chalcopyrite ZnSiP₂ [I-42d], (110) face, 17.2 Å film; PW91; theoretical bandgap energy: 0.93 eV [measured: ZnSiP2 (chalcopyrite, I-42d): band gap = 2.13 eV (300 K, pseudodirect, undoped)]
tetragonal Fe₂CoNi [P4/mmm]; DFT (LDA); theoretical bandgap energy: 0.00 eV
monoclinic Be₃ZnSTeSe₂ [Cm]; RPBE; theoretical bandgap energy: 1.86 eV
trigonal GaAlN₂ [P3m1]; GW (G0W0@PBE); theoretical bandgap energy: 4.30 eV
tetragonal ScInN₂ [P4/mmm]; DFT-HSE06; theoretical bandgap energy: 1.69 eV
alpha-alane (AlH₃), (11-20) face, 11.0 Å film; DFT-r2SCAN; theoretical bandgap energy: 2.63 eV [measured: bulk AlH3 (R-3c): optical gap = 3.72 eV (powder, UV-vis diffuse reflectance absorption edge)]
Ni2CuZn [Fm-3m], (110) surface, 8.1 Å film; DFT-PBE; theoretical bandgap energy: 0.00 eV
tetragonal GeSi₅ [I-4m2], (100) face, 5.9 Å film, hydrogen-capped; HSE06@PBE; theoretical bandgap energy: 2.20 eV
rock-salt PbTe [Fm-3m], (001) face, 9.7 Å film; DFT-r2SCAN; theoretical bandgap energy: 1.12 eV [measured: bulk PbTe (Fm-3m): band gap = 0.29 eV (bulk)]
Ga3PAs2 [Imm2], (100) surface, 5.9 Å film; DFT-PBEsol; theoretical bandgap energy: 0.19 eV
trigonal MgBe₂P₂ [P-3m1]; DFT-PBEsol; theoretical bandgap energy: 0.56 eV
α-As₂Te₃ [C2/m]; HSE06@PBE; theoretical bandgap energy: 0.83 eV [measured: band gap = 1.0 eV (monoclinic, 0 K)]
cubic TiMg [Pm-3m], (110) face, 11.8 Å film; DFT-PBEsol; theoretical bandgap energy: 0.00 eV
SnPbSTe [R3m], (11-20) surface, 6.6 Å film; HSEsol; theoretical bandgap energy: 0.78 eV
3R-WS₂; r²SCAN+D3(BJ); theoretical bandgap energy: 1.15 eV [measured: optical gap = 2.07 eV (3R)]
Cd2ZnSeTe2 [Imm2], (010) surface, 6.5 Å film; PBE0@PBE; theoretical bandgap energy: 2.68 eV